Calculated properties

GGA-PBE predicts that monoclinic Hf4Ta2V7Mo5 [C2/m] has a modulus of elasticity in shear of 58.7 GPa and a modulus of elasticity of 159 GPa.
r²SCAN predicts that MoP6 [Cmmm] has a calculated band gap of 0.00 eV.
GGA-PBE gives YPtP [P63/mmc] a magnetization M of 0.00 μB per atom.
HSE06 predicts that sinhalite (MgAlBO4) has a calculated direct gap Eg^dir of 8.41 eV and a theoretical density of 3.46 g cm⁻³. In experiments on it, the density is 3.48 g/cm³ (sinhalite, single crystal, natural gem, some iron).
GGA-PBE gives hexagonal YAuIn [P-62m] a modulus of elasticity in shear of 39.6 GPa and a modulus of elasticity of 103 GPa.
r2SCAN+U gives tetragonal VAsO4 [I41md] an atomic volume of 9.8 Å³ per atom.
r2SCAN+rVV10, fully quasi-harmonic gives orthorhombic sodium hydroxide [Pbcm] a mean linear thermal expansion coefficient at 300 K within the full quasi-harmonic approximation (r2SCAN) of 50.2 ppm/K.
DD-r2SCANH with spin-orbit coupling predicts that γ-cuprous bromide has a DD-r2SCANH minimum direct gap minus fundamental gap of 0.00 eV.
r2SCAN+rVV10 gives rhombohedral KNbO3 [R3m] a magnetization M of 0.00 μB per atom.
r2SCAN+U predicts that orthorhombic Sc2V5O8 [C222] has a formation energy of -2.69 eV/atom.
r²SCAN predicts that tetragonal CsCa2H5 [I4/mcm] has a formation energy of -0.54 eV/atom.
r2SCAN+U predicts that monoclinic Co3O2(BO3) [P2/m] has a max. atomic moment of 2.53 μ_B and an absolute value of the spin polarization at EF of 100 %. In the lab, Co3O2(BO3) (Pbam) shows an ordered moment of 3.8 μB (for Co, the largest of four cobalt sites, at a low temperature, by neutron diffraction).